Simulation summary

| Compound | Functional | Calculated smallest direct gap [eV] | observed |
|---|---|---|---|
| B8 magnesium telluride | HSEsol | 2.433 | MgTe (F-43m): band gap 3.5 eV (quoted in the Experimental column of Table 1) |